Computed values

Nb₂SnNiO₈ (C2/m), -1% biaxial strain in the (001) plane
functional: PET-OMat-S (machine-learned potential)
total energy per atom referenced to zero strain: 1.691 meV atom⁻¹
avg. in-plane stress (+ = tension): -1.852 GPa

Zn₃LaSi₂ (P6/mmm), started as P63/mcm
functional: DFT-PBE
theoretical band-gap energy: 0.00 eV

Ir2CoNi5Si8 (Pm), at 6 GPa
functional: vdW-DF-cx
electronic density of states near the Fermi level (within about 0.4 eV): 0.314 states/eV per atom

Ti₂Zr₂CN₃ (R-3m), +1.5% biaxial strain in the (0001) plane
functional: TPSS
electronic density of states near the Fermi level (within about 0.2 eV): 0.347 states/eV per atom

NiPdPtCo (Pm), +1% biaxial strain in the (001) plane
functional: DFT-PBEsol
electronic density of states near the Fermi level (within about 0.2 eV): 1.276 states/eV per atom
spin polarisation near the Fermi level: -64.30 %
max. atomic spin moment ms: 1.913 μB
total energy per atom referenced to zero strain: 2.178 meV atom⁻¹
avg. in-plane stress (+ = tension): 2.676 GPa

Sn₃ZnO₄ (I4mm)
functional: r2SCAN+D3(BJ)
lowest optical-branch frequency at the BZ center (negative for an imaginary mode): 90.52 1/cm

NbAlO₄ (P2₁/c)
functional: DFT-PBEsol
hole effective mass (harmonic mean over directions): 1.591 m₀
GH: 92.21 GPa
polycrystalline Young's modulus (Hill): 246.7 GPa
Poisson's ratio (Voigt–Reuss–Hill average): 0.338
vL (polycrystal): 8.337 km s⁻¹

SbNiO₃ (P4mm), on the lattice of SbMnO3
functional: DFT (LDA)
magnetization M: 0.00 Bohr magnetons per atom

InNaGeS₄ (P6₃)
functional: PBE+D3(BJ)
theoretical band-gap energy: 1.05 eV

SnSi5 (P3m1), -0.5% biaxial strain in the (0001) plane
functional: DFT-PBE
remark: without LO-TO splitting
ω_max(Γ): 479 1/cm

bcc In
functional: DFT-PBE
polycrystalline Young's modulus (Hill): 7.96 GPa
Poisson's ratio (Voigt–Reuss–Hill average): 0.458
measured: In (A6 (tetragonal), I4/mmm): Poisson's ratio = 0.455; In (I4/mmm): Young's modulus = 10.8 GPa (in tension)

K4ZnP2 (R-3m), +3% biaxial strain in the (0001) plane
functional: PET-OMat-S (machine-learned potential)
total energy per atom referenced to zero strain: 6.670 meV atom⁻¹
avg. in-plane stress (+ = tension): 0.956 GPa

yavapaiite-type MoBaP₂O₈
functional: HSEsol
magnetization M: 0.17 Bohr magnetons per atom

SnTiPb₂O₆ (Pmm2)
functional: hybrid DFT (HSE06)
theoretical band-gap energy: 3.10 eV

BaCaMn2O6 (P4/mmm)
functional: PW91
remark: not the ground state; doubtful
electronic density of states near the Fermi level (within about 0.2 eV): 0.261 states/eV per atom
spin polarisation near the Fermi level: 93.56 %

ordered W₀.₅Mo₀.₅PI (Pmc2₁), -3% biaxial strain in the (010) plane
functional: r2SCAN+D3(BJ)
cell parameter a: 3.331 Å
unit-cell parameter b: 12.84 Å
unit cell dimension c: 5.996 Å
calculated density: 7.715 g/cm³
mean nearest-neighbor separation: 2.518 Å
shortest center-to-vertex distance in the P coordination polyhedron: 2.403 Å

MgSnO₂ (P2₁/m)
functional: DFT (LDA)
average volume per atom: 15.5 Å^3/atom

W4S3Se5 (P3m1), -2% biaxial strain in the (0001) plane
functional: GFN1-xTB (tight binding)
theoretical minimum direct band gap: 1.891 eV

Ru₂ZrN₃ (P-3m1)
functional: DFT-PBEsol
average volume per atom: 10.1 Å^3/atom

spinel Lu₂CdS₄
functional: DFT-PBE
theoretical band-gap energy: 1.19 eV
measured: band gap = 2.5 eV (powder, 300 K, optical)

ordered Sn₀.₂₅Si₀.₇₅O₂ (Immm), +3% biaxial strain in the (010) plane
functional: rigid-ion Morse (force field)
average volume per atom: 9.6 Å^3/atom

GeSi₅ (P3m1), at 1 GPa
functional: PET-OMAD-S (machine-learned potential)
lowest optical-branch frequency at the BZ center (negative for an imaginary mode): 75.82 1/cm

NiPd₂CoGe₄ (Pm), -1.5% biaxial strain in the (001) plane, other dimensions held
functional: MACE-MPA-0 (machine-learned potential)
total energy per atom referenced to zero strain: 6.157 meV atom⁻¹
avg. in-plane stress (+ = tension): -4.602 GPa

Sc3HfIr8 (R3m)
functional: r2SCAN+SOC
electronic density of states near the Fermi level (within about 0.4 eV): 0.772 states/eV per atom